Computed values

SnSi3O8 [#65], Ge substitutional on Si (site 2 of 2), on 1 of 6 sublattice sites
functional: MS2
calculated widest gap near the Fermi level: 3.469 eV
calculated gap between filled and empty levels: 3.469 eV

W2S3Te [#156], neutral Cu at an interstitial site, cell size N_atoms = 24
functional: PBE+D3(BJ)
calculated widest gap near the Fermi level: 0.243 eV
calculated gap between filled and empty levels: 0.000 eV

Li2ZrMoO6 [R3], W substituting for Mo, 1 in 4
functional: DFT-PBE
calculated widest gap near the Fermi level: 3.072 eV
calculated gap between filled and empty levels: 3.072 eV

MgCdZnO3 [P3m1], neutral O vacancy (next to 1 Cd and 3 Mg), 24-atom cell
functional: HSE06@PBE
calculated widest gap near the Fermi level: 1.988 eV
calculated gap between filled and empty levels: 1.988 eV

Ge3Si3N8 [P-6]
functional: r2SCAN0
calculated widest gap near the Fermi level: 5.883 eV
calculated gap between filled and empty levels: 5.883 eV

SrAgAs [#194], neutral As-on-Ag antisite defect, cell size N_atoms = 24
functional: DFT-HSE06
calculated widest gap near the Fermi level: 0.538 eV
calculated gap between filled and empty levels: 0.538 eV

Ga4AlAs5 [#8], neutral Ga monovacancy (site 4 of 4), cell size N_atoms = 30
functional: DFT-PBE
calculated widest gap near the Fermi level: 0.490 eV
calculated gap between filled and empty levels: 0.000 eV
measured: Al0.2Ga0.8As (alloy, F-43m): band gap 1.76 eV (film, low temperature, -400 mV bias, photocurrent onset)

GeSiN2O [#8], neutral O monovacancy (next to 2 Ge), cell size N_atoms = 30
functional: HSE06@PBE
calculated widest gap near the Fermi level: 4.237 eV
calculated gap between filled and empty levels: 4.237 eV

BaMg2P2 [#164], Rb substitutional on Ba, doped with 11.1% rubidium
functional: DFT (LDA)
calculated widest gap near the Fermi level: 1.096 eV
calculated gap between filled and empty levels: 0.000 eV

γ-Ge3N4, O substitutional on N, on 1 of 16 sublattice sites
functional: DFT (LDA)
calculated widest gap near the Fermi level: 1.832 eV
calculated gap between filled and empty levels: 0.000 eV

Sr2CaF6 [P-3m1]
functional: DFT-HSE06
calculated widest gap near the Fermi level: 9.334 eV
calculated gap between filled and empty levels: 9.334 eV

Si3GeO8 [#5], neutral Si monovacancy (site 2 of 2), cell size N_atoms = 24
functional: DFT-HSE06
calculated widest gap near the Fermi level: 2.813 eV
calculated gap between filled and empty levels: 1.535 eV
net spin moment of the cell: 4 μB
largest spin moment on one atom: 0.823 μB

Ga2CS [#160], neutral Ga monovacancy (4-fold site), cell size N_atoms = 28
functional: DFT-PBEsol
remark: doubtful: the moment doesn't fit the electron count, so bands are partly filled on this k-mesh
calculated widest gap near the Fermi level: 0.891 eV
calculated gap between filled and empty levels: 0.000 eV

GaAlSbAs [#160], Se substitutional on Sb, on 1 of 7 sublattice sites
functional: SCAN
calculated widest gap near the Fermi level: 0.769 eV
calculated gap between filled and empty levels: 0.000 eV

MgZnO2 [P3m1], neutral Cu interstitial, 32-atom cell
functional: DFT-PBE
calculated widest gap near the Fermi level: 1.431 eV
calculated gap between filled and empty levels: 0.000 eV
measured: Mg0.5Zn0.5O (alloy): band gap 4.5 eV (film)

WAsBr, Te substituting for As in a sheet, under +2% of biaxial strain in its plane, 1 in 12
functional: LAK
calculated widest gap near the Fermi level: 1.000 eV
calculated gap between filled and empty levels: 0.000 eV

β-Si3N4 [#176], O substitutional on N (site 1 of 2), doped with 3.12% oxygen
functional: DFT-PBEsol
calculated widest gap near the Fermi level: 4.068 eV
calculated gap between filled and empty levels: 0.000 eV
measured: undoped Si3N4 (amorphous): band gap 5.0 eV (298 K)

Sr2MgB2S6 [#12]
functional: PBE0
calculated widest gap near the Fermi level: 3.282 eV
calculated gap between filled and empty levels: 3.282 eV

BaPbAl4Te8 [P422], neutral Al vacancy (site 2 of 2), 28-atom cell
functional: DFT-HSE06
calculated widest gap near the Fermi level: 0.886 eV
calculated gap between filled and empty levels: 0.316 eV
net spin moment of the cell: 1 μB
largest spin moment on one atom: 0.237 μB

β-BiI [C2/m], Te substituting for I (site 2 of 2), 1 in 12
functional: DFT (LDA)
remark: doubtful: the moment doesn't fit the electron count, so bands are partly filled on this k-mesh
calculated widest gap near the Fermi level: 0.431 eV
calculated gap between filled and empty levels: 0.000 eV
measured: BiI (C2/m): band gap 0.14 eV (ARPES on cleaved)

InSc3O6 [R3]
functional: DFT-PBEsol
calculated widest gap near the Fermi level: 3.917 eV
calculated gap between filled and empty levels: 3.917 eV

MgCuP [Pnma]
functional: DFT-r2SCAN
calculated widest gap near the Fermi level: 0.239 eV
calculated gap between filled and empty levels: 0.239 eV

In4TeSe2S [#156], Bi substitutional on S, on 1 of 4 sublattice sites
functional: DFT-HSE06
calculated widest gap near the Fermi level: 0.434 eV
calculated gap between filled and empty levels: 0.000 eV

delafossite CuInO2 [R-3m]
functional: PBE0+D3(BJ)-ATM
calculated widest gap near the Fermi level: 2.261 eV
calculated gap between filled and empty levels: 2.261 eV